compound & space group & system & functional & remark & highest zone-center phonon frequency [cm-1] & experiment \\
\hline
CdO & F-43m & - & DFT-PBEsol & without LO-TO splitting & 333 & CdO (rocksalt, Fm-3m): highest zone-centre phonon 262 cm⁻¹ (infrared measurements) \\
rock-salt MgS & Fm-3m & sheared by +3.6% between the [001] and [110] axes & DFT-PBE & without LO-TO splitting & 224 & unstrained MgS (Fm-3m): highest zone-centre phonon 240 cm⁻¹ (infrared spectroscopy) \\
lanthanum titanium aluminum oxide (LaTiAl2O6) & I-42m & - & MACE-MPA-0 (machine-learned potential) & without LO-TO splitting & 766 & - \\
orthorhombic Ca2Si & Pnma & sheared by +3.6% between the [100] and [010] axes & DFT-r2SCAN & without LO-TO splitting & 271 & - \\
wurtzite GaSb & - & uniaxial [11-20] strain of -1.5% & PW91 & doubtful: differences from other cells or methods may come from unequal k-meshes, smearings or other settings; without LO-TO splitting & 221 & GaSb (F-43m): highest zone-centre phonon 226 cm⁻¹ (by Raman scattering, on a bulk sample) \\
ordered Ga0.5Al0.5P & P3m1 & uniaxial [0001] strain of -1.6% & PET-MAD-S 1.6 (machine-learned potential) & without LO-TO splitting & 438 & - \\
tantalum ruthenium nickel silicide (Ta2RuNiSi2) & R-3m & - & PET-OMat-S (machine-learned potential) & without LO-TO splitting & 273 & - \\
W2Mo & P-3m1 & -0.75% biaxial strain in the (0001) plane & EAM (force field) & without LO-TO splitting & 249 & - \\
ruthenium cobalt silicide (RuCo3Si8) & C2/m & - & PET-OMat-S (machine-learned potential) & without LO-TO splitting & 355 & - \\
Mg2PBr & P3m1 & - & PET-MAD-S 1.6 (machine-learned potential) & without LO-TO splitting & 333 & - \\
ordered Ge0.5Sn0.5O2 & Cmmm & - & rigid-ion Morse (force field) & without LO-TO splitting & 917 & - \\
AlB2-type TaB2 & P6/mmm & - & DFT-PBE & without LO-TO splitting & 796 & - \\
silver aluminum sulfide (AgAlS2) & P3m1 & uniaxial [1-100] strain of -1% & DFT-PBEsol & without LO-TO splitting & 449 & - \\
ordered Hf0.5Zr0.5O2 & P-4m2 & (001) biaxial strain, ε = +3.6% & MACE-MPA-0+D3(BJ) (machine-learned potential) & without LO-TO splitting & 611 & - \\
rock-salt TiN & Fm-3m & +2% uniaxial strain along [001], other dimensions held & DFT-PBE & without LO-TO splitting & 503 & - \\
cesium silver yttrium bromide (Cs2AgYBr6) & Fm-3m & - & r²SCAN+SOC & without LO-TO splitting & 193 & - \\